1. Bi₂As₃P₃S₁₂ in Pm: r2SCAN+D3(BJ) (remark: doubtful: the cell and its end members may not have kept one structure) ΔH_mix relative to BiAs₃S₆ (P21/m) and BiP₃S₆ (P21/m) 4.501 meV atom⁻¹
2. InAl2NAs2 in I-4m2, +3% biaxial strain in the (001) plane, other dimensions held: PBEsol elastic strain energy 21.58 meV atom⁻¹, ⟨σ_∥⟩ (tension positive) 5.758 GPa
3. cristobalite-type PNO in I2₁2₁2₁: vdW-DF2 calculated minimum direct band gap 5.293 eV
4. WSSe in P3̄m1, -1.6% (0001) biaxial strain: r2SCAN+D3(BJ) calculated minimum direct band gap 1.996 eV; vs lab value: WSSe (alloy, P63/mmc): optical gap 1.77 eV (1 layer, micro-photoluminescence peak)
5. MoCdSr₂O₆ in I4/m: PBEsol average electron effective mass 2.63 m_0
6. Cu₂TiSi in F4̄3m: r2SCAN E_f -0.2 eV atom⁻¹
7. CuMgSrSi₂ in I4̄m2: PET-OMat-S (machine-learned potential) average volume per atom 20 A^3/atom
8. Zn₂Mg₂Sr in I4/mmm: r2SCAN D(E) averaged from about 0.2 eV below to about 0.2 eV above E_F 0.575 states/eV per atom, polarization-averaged intraband plasma energy 6.540 eV, Drude ħω_p (ab-plane component) 6.544 eV, Drude plasma frequency for light polarized along c 6.531 eV, direction-averaged ρλ 10.05 10⁻¹⁶ Ω m², ρλ perpendicular to the c-axis 9.714 10⁻¹⁶ Ω m²
9. BaAs₂B₂O₇ in R32: r2SCAN calculated minimum direct band gap 4.693 eV
10. InKS₃ in Cmc2₁: r2SCAN wavenumber of the lowest-lying optical phonon at the Brillouin zone centre (negative if imaginary) -38.08 cm⁻¹
11. α-PbO in P4/nmm, +0.8% uniaxial strain along [100]: LDA (remark: without LO-TO splitting) highest-frequency Γ mode without LO–TO splitting 444 cm⁻¹
12. ZnGeTe₂ in R3m: LDA hole eff. mass (directional harmonic avg.) 0.449 m_0
13. ordered Cd₀.₆₂₅Zn₀.₃₇₅Se₀.₅Te₀.₅ in R3m: HSE06 calculated electronic band gap 0.9 eV
14. Ni₆Ru₃WMo₂ in C2/m: RPA@r2SCAN ΔH_mix relative to WRuNi₂ (P4/mmm) and MoRuNi₂ (P4/mmm) -21.06 meV atom⁻¹
15. RuFe₂Mn in I4/mmm: MACE-MPA-0 (machine-learned potential) wavenumber of the lowest-lying optical phonon at the Brillouin zone centre (negative if imaginary) 142.2 cm⁻¹
16. ordered Ta₀.₂₅Nb₀.₇₅As₀.₂₅P₀.₇₅ in Cm: AM05 (remark: doubtful: it includes the strain energy of another functional's geometry) E_f -1.0 eV atom⁻¹
17. Sc₄OSe₃ in Cmmm, at the lattice parameters of Sc₄CSe₃: HSE06 calculated electronic band gap 0.0 eV
18. Nb₂VCN₂ in Amm2: rMS-RPBEl (remark: doubtful: it includes the strain energy of another functional's geometry) E_f -0.7 eV atom⁻¹
19. Ti2SiGe in Cmmm: HSE06 (remark: doubtful) mean carrier speed at the Fermi energy 5.490 10⁵ m/s
20. Sn₂Ge₉Si in P3m1: GFN1-xTB (tight binding) (remark: without LO-TO splitting) highest-frequency Γ mode without LO–TO splitting 309 cm⁻¹
21. YLaNa₂Se₄ in P2/m: LDA (VWN) (remark: doubtful) average electron effective mass 0.55 m_0
22. PtNb₂S₄Se₂ in P3m1: HSE06+D3(BJ) average volume per atom 19 A^3/atom
23. BiCa₂Ba₂Te₂Br in I4/mmm: PBEsol (remark: doubtful) average electron effective mass 0.33 m_0
24. BeSnP2 in I-42d: PET-OMAD-S (machine-learned potential) average volume per atom 20 A^3/atom